DFT results

According to DFT (r2SCAN), cubic Ni7Mn (Fm-3m, #225) has a volume of 10.8 Å³/atom. When unstrained Ir (Fm-3m) is measured, the volume is 14.15 Å³/atom (diffraction). According to vdW-DF-cx, fcc iridium (Fm-3m, #225) (uniaxial strain ε = +0.8% along [110]) has a volume of 14.3 Å³/atom. When AgTaO3 (R3c) is measured, the volume is 12.10 Å³/atom (diffraction). At the DFT (r2SCAN) level, monoclinic silver tantalate (C2/m, #12) shows a volume of 14.3 Å³/atom. According to DFT (r2SCAN), orthorhombic AlRu4Nb3 (Cmmm, #65) has a volume of 15.1 Å³/atom. At the PET-OMat-S (machine-learned potential) level, cubic manganese hexafluorozirconate (-1% equibiaxial strain in (001)) shows a volume of 17.7 Å³/atom. At the hybrid DFT (HSE06) level, ScZrRuFe (F-43m) (-0.75% biaxial strain in the (001) plane) shows a volume of 15.9 Å³/atom. According to DFT (r2SCAN), rhombohedral Sn6AuNi5 (R-3, #148) (-1.5% equibiaxial strain in (0001)) has a volume of 17.6 Å³/atom. According to hybrid DFT (HSE06), hexagonal CdZn3La2 (P-6m2, #187) has a volume of 24.2 Å³/atom. At the optB88-vdW level, rhombohedral Ga3InAs2Sb2 (R3m, #160) shows a volume of 28.2 Å³/atom. In experiments on RuO2 (P42/mnm), the volume is 10.46 Å³/atom (diffraction). At the DFT (LDA) level, rutile ruthenium dioxide shows a volume of 10.1 Å³/atom. According to DFT (r2SCAN), triclinic Bi2TeS3 (P1, #1) has a volume of 30.9 Å³/atom. According to HISS, PtNiGe2Si2 (R-3m) (+1.2% uniaxial strain along [0001]) has a volume of 15.4 Å³/atom.